SrRh4P3 (P4/mmm, #123)
functional: DFT-r2SCAN
V/N: 16.6 A^3/atom

Rb2CuAsSe4 (Fddd, #70)
functional: r2SCAN+rVV10
V/N: 29.4 A^3/atom

KAlSi2O6 (I41, #80)
functional: r2SCAN0
V/N: 14.4 A^3/atom
lab value: KAlSi2O6 (I41/a): volume 14.43 Å³/atom (diffraction)

PdPb9 (I4/m, #87)
functional: DFT-r2SCAN
V/N: 30.1 A^3/atom

Ca2PCl (R-3m, #166)
functional: DFT-r2SCAN
V/N: 25.4 A^3/atom

ScRh4Si2 (P42/mnm, #136)
functional: DFT-PBE
V/N: 15.1 A^3/atom

UO2Cl (Pmma)
functional: r2SCAN+rVV10
V/N: 20.7 A^3/atom

La2AsO2 (Fddd, #70)
functional: DFT-r2SCAN
V/N: 22.5 A^3/atom

MgThO3 (Pnma, #62)
functional: DFT-PBE
V/N: 12.6 A^3/atom

Sr3Pt2Sn3 (P-62m, #189)
functional: DFT-r2SCAN
V/N: 29.9 A^3/atom

AcNbO4 (P2/c)
functional: DFT-r2SCAN
V/N: 14.8 A^3/atom

RbSmSe2 (R-3m, #166)
functional: DFT-PBE
V/N: 32.4 A^3/atom
lab value: volume 31.26 Å³/atom (153 K, diffraction)

CaPtSi3 (I4mm, #107)
functional: DFT-PBE
V/N: 17.9 A^3/atom

bismuth pentafluoride (P4/nbm, #125)
functional: r2SCAN+D4
V/N: 10.9 A^3/atom
lab value: BiF5 (I4/m): volume 15.26 Å³/atom (diffraction)

CoHfF6 (P312, #149)
functional: r2SCAN+U
V/N: 13.4 A^3/atom

KNaNi2F6 (Fm-3m)
functional: r2SCAN+U
V/N: 12.6 A^3/atom

LiNiF4 (C2/m, #12)
functional: r2SCAN+U
V/N: 10.1 A^3/atom

V(HF2)F2 (C2/c, #15)
functional: DFT-r2SCAN
V/N: 12.4 A^3/atom

Na2PoI6 (P-31m, #162)
functional: r2SCAN+rVV10
V/N: 39.3 A^3/atom

NiH2F4 (Fdd2, #43)
functional: DFT-HSE06
V/N: 10.2 A^3/atom

PtSnBr4Cl2 (P1, #1)
functional: rev-vdW-DF2
V/N: 29.2 A^3/atom

Rb2HgSiS4 (I-42m)
functional: DFT-r2SCAN
V/N: 26.7 A^3/atom

Lu2NiGe6 (Amm2, #38)
functional: DFT-r2SCAN
V/N: 18.3 A^3/atom

ordered Ga1.5Al1.5O3N (R-3m, #166)
functional: DFT-r2SCAN
V/N: 9.6 A^3/atom

Li2RhAl (F-43m)
functional: DFT-PBE
V/N: 13.5 A^3/atom
lab value: volume 13.57 Å³/atom (diffraction)

Cl2·H2O (P21)
functional: r2SCAN+D4
V/N: 17.1 A^3/atom

BaZn(SeO3)2 (P21/m, #11)
functional: DFT-PBE
V/N: 18.8 A^3/atom

CsCuF3 (P4/mbm, #127)
functional: r2SCAN+rVV10
V/N: 15.8 A^3/atom

ZnMn3O2Cl4 (C2)
functional: r2SCAN+U+rVV10
V/N: 17.7 A^3/atom

Cs2MoO2F4 (I4/mmm, #139)
functional: r2SCAN+rVV10
V/N: 20.2 A^3/atom

La2MnFeO6 (R-3, #148)
functional: DFT-PBE
V/N: 11.9 A^3/atom

Cs2RbGdCl6 (Fm-3m, #225)
functional: DFT-r2SCAN
V/N: 37.9 A^3/atom